First-principles data

In2S2Se2Sr [F222] by DD-r2SCANH with spin-orbit coupling => calculated electronic band gap 3.4 eV
GaLiO6Ti2 [R3] by DD-r2SCANH with spin-orbit coupling => calculated electronic band gap 5.4 eV
Br4CsMo [P2/m] by HSE06 => calculated electronic band gap 2.5 eV
eringaite (calcium scandium silicate) by r2SCAN => calculated electronic band gap 4.8 eV
moncheite (platinum ditelluride) by rev-vdW-DF2 => calculated electronic band gap 0.0 eV; vs observed: PtTe2 (layered 1T, P-3m1): band gap 0.5 eV (monolayer, scanning tunneling spectroscopy)
AsGe2S2 [C2/m] by vdW-DF-cx => calculated electronic band gap 0.0 eV
SnGe7Te8 [R3m] by HSE06 => calculated electronic band gap 0.6 eV
RuSi2 [Cmce] by DD-r2SCANH with spin-orbit coupling => calculated electronic band gap 1.0 eV